crystal & symmetry & system & theory & result & experiment \\
\hline
ordered Na0.75Li0.25S & No. 187 & -2% uniaxial strain along [0001] & PBEsol & cell parameter a 4.330 Å; lattice parameter c 9.966 Å; D_calc 2.095 g/cm³; mean nearest-neighbor separation 2.469 Å; shortest Li–X distance (X in the first shell) 2.717 Å; longest Li–neighbour distance in the first coordination sphere 2.717 Å & - \\
InSb & No. 71 & -0.5% biaxial strain in the (100) plane & PBEsol & cell parameter a 3.178 Å; lattice constant b 5.537 Å; lattice parameter c 5.960 Å; D_calc 7.492 g/cm³; mean nearest-neighbor separation 2.980 Å; shortest Sb–X distance (X in the first shell) 2.980 Å & InSb (Immm): a = 3.18 Å (synchrotron X-ray diffraction, on the paper's own axes); unstrained InSb (zincblende, F-43m): density = 5.8 g/cm³ (300 K) \\
WP2 & Cmc21 & -1% biaxial strain in the (100) plane & PBE & cell parameter a 3.210 Å; lattice constant b 11.10 Å; lattice parameter c 4.952 Å; D_calc 9.252 g/cm³; mean nearest-neighbor separation 2.264 Å; shortest P–X distance (X in the first shell) 2.155 Å & WP2 (beta, orthorhombic, Cmc21): a = 3.165, c = 4.973 Å (Cmc21 setting, on the paper's own axes); unstrained WP2 (MoP2 type, Cmc21): density = 9.17 g/cm³ \\
Nb2Ti6Si7Ge & Pmmm & at 4 GPa & r²SCAN & cell parameter a 3.579 Å; lattice constant b 4.306 Å; lattice parameter c 15.12 Å; D_calc 5.290 g/cm³; mean nearest-neighbor separation 2.589 Å; shortest Si–X distance (X in the first shell) 2.548 Å & - \\